Simulation summary

Measurements on PtSn (P63/mmc) find a volume of 19.78 Å³/atom (diffraction). Within MACE-MPA-0 (machine-learned potential), NiAs-type PtSn is found to have an average volume per atom of 20.9 Å³/atom.
Within GFN1-xTB (tight binding), AlB<sub>4</sub>N<sub>5</sub> [#160] (at a pressure of 15 GPa) is found to have an average volume per atom of 6.6 Å³/atom.
Ag<sub>2</sub>FeBr<sub>4</sub> [#65] was studied in HISS, where its average volume per atom equals 27.1 Å³/atom.
Ti<sub>5</sub>Zr [#189] was studied in r²SCAN+rVV10, where its average volume per atom equals 18.2 Å³/atom.
Within r²SCAN+rVV10, CrTe<sub>2</sub> (chromium ditelluride) [#63] is found to have an average volume per atom of 25.6 Å³/atom.
In experiments on unstrained ScCuO2 (P63/mmc), the volume is 12.79 Å³/atom (300 K, diffraction). Within rigid-ion Morse (force field), hexagonal delafossite ScCuO<sub>2</sub> (under uniaxial strain of +2% in the [0001] direction) is found to have an average volume per atom of 12.9 Å³/atom.
Experimentally, unstrained InN (P63mc) has a volume of 15.39 Å³/atom (diffraction). Within DFT-PBEsol, zincblende indium mononitride (+2.4% (001) biaxial strain) is found to have an average volume per atom of 15.7 Å³/atom.
Measurements on ZrSi2 (Cmcm) at ambient pressure find a volume of 16.71 Å³/atom (diffraction). Within PET-OMat-S (machine-learned potential), C49 zirconium disilicide (at a pressure of 9 GPa) is found to have an average volume per atom of 15.7 Å³/atom.
Within r²SCAN+D3(BJ), BaTiSe<sub>3</sub> (barium titanium selenide) [#99] is found to have an average volume per atom of 25.6 Å³/atom.
Within HSE12+SOC, WPt<sub>4</sub>Al<sub>3</sub> [#123] is found to have an average volume per atom of 14.4 Å³/atom.
Within DFT-PBEsol, niobium gallium carbide MAX phase is found to have an average volume per atom of 14.2 Å³/atom.
As measured, unstrained WO3 (P21/c) has a volume of 13.24 Å³/atom (diffraction). orthorhombic tungstia [#60] (under uniaxial strain of -1% in the [100] direction) was studied in DFT-HSE06, where its average volume per atom equals 13.9 Å³/atom.